| formula | symmetry | system | theory | remark | result | experiment |
|---|---|---|---|---|---|---|
| Am₂Ge₂O₇ | Fd3̄m | - | r2SCAN meta-GGA | - | vibrational free energy (50 K) 64 meV/atom; vibrational free energy (100 K) 63 meV/atom; vibrational free energy (200 K) 54 meV/atom; vibrational free energy (298 K) 37 meV/atom; vibrational free energy (600 K) -50 meV/atom; vibrational free energy (1000 K) -222 meV/atom | - |
| MoBaON₂ | C222₁ | electrons as charge carriers | r2SCAN with spin–orbit coupling | The undoped crystal's own electrons and holes change the coefficient by 10 μV/K or more up to 10¹⁸ per cm³ at 900 K, and the second set's often at heavier doping and lower temperature too. Those values hang on the gap, and on giving electrons and holes the same relaxation time. r2SCAN usually makes a gap too narrow. HSE06 gives these bands a gap of 1.85 eV | Seebeck coefficient at 600 K (doping 1e+18 per cm³) -612 μV/K; Seebeck coefficient at 600 K (doping 1e+19 per cm³) -414 μV/K; Seebeck coefficient at 600 K (doping 1e+20 per cm³) -222 μV/K; Seebeck coefficient at 600 K (doping 1e+21 per cm³) -81 μV/K | - |
| hexagonal digallium trisulfide | P6₁ | holes | r2SCAN with spin–orbit coupling | - | Seebeck coefficient at 300 K (doping 1e+18 per cm³) 619 μV/K; Seebeck coefficient at 300 K (doping 1e+19 per cm³) 422 μV/K; Seebeck coefficient at 300 K (doping 1e+20 per cm³) 232 μV/K; Seebeck coefficient at 300 K (doping 1e+21 per cm³) 76 μV/K | - |
| SrP | P6̄2m | holes | r2SCAN with spin–orbit coupling | The undoped crystal's own electrons and holes change the coefficient by 10 μV/K or more up to 10¹⁹ per cm³ at 900 K, and the second set's often at heavier doping and lower temperature too. Those values hang on the gap, and on giving electrons and holes the same relaxation time. r2SCAN usually makes a gap too narrow. HSE06 gives these bands a gap of 1.12 eV | highest power factor over relaxation time (300 K) 6.4 ×10¹⁰ W/(m K² s); highest power factor over relaxation time (600 K) 17 ×10¹⁰ W/(m K² s); highest power factor over relaxation time (900 K) 25 ×10¹⁰ W/(m K² s) | - |
| GePN₃ | P2₁ | T = 600 K | r2SCAN meta-GGA | - | frequency below which heat is carried (50%) 79 cm-1; frequency below which heat is carried (90%) 164 cm-1 | - |
| half-Heusler TiFeTe | - | - | r2SCAN meta-GGA | signs depend on the cell's orientation | second-harmonic coefficient (d14) -39.7 pm/V | - |
| La₃NS₃ | Pnma | - | r2SCAN meta-GGA | - | highest mode slope -4.6 cm-1/GPa; highest mode Gruneisen parameter -0.46; bulk modulus 50 GPa | - |
| zinc-blende InAs | F-43m | - | r2SCAN+rVV10 | - | mean linear thermal expansion at 300 K 4.9 ppm/K; mean linear thermal expansion from 300 to 1000 K 5.3 ppm/K; fully quasi harmonic thermal expansion at 300 K 5.0 ppm/K; mean Gruneisen parameter at 300 K 0.63; thermal pressure at 300 K 0.88 MPa/K; zero point swelling 0.29 % of volume | linear thermal expansion coefficient 4.52 10⁻⁶/K (300 K), Grüneisen parameter 0.57 (high-temperature value, thermal expansion) |
| In₃PS₃ | Pmn2₁ | T = 300 K | r2SCAN+rVV10 | - | frequency below which heat is carried (50%) 43 cm-1; frequency below which heat is carried (90%) 89 cm-1 | - |
| SbP₃O₉ | Cc | - | r2SCAN meta-GGA | without LO-TO splitting | top optical phonon 1313 cm-1 | - |
| BiHSe₂O₆ | Cc | electrons as charge carriers | r2SCAN with spin–orbit coupling | - | highest power factor over relaxation time (300 K) 7.4 ×10¹⁰ W/(m K² s); highest power factor over relaxation time (600 K) 14 ×10¹⁰ W/(m K² s); highest power factor over relaxation time (900 K) 18 ×10¹⁰ W/(m K² s) | - |
| HfOSe | P2₁3 | electrons as charge carriers | r2SCAN with spin–orbit coupling | - | highest power factor over relaxation time (with a coefficient of at least 100 microvolt per K, 300 K) 15 ×10¹⁰ W/(m K² s) | - |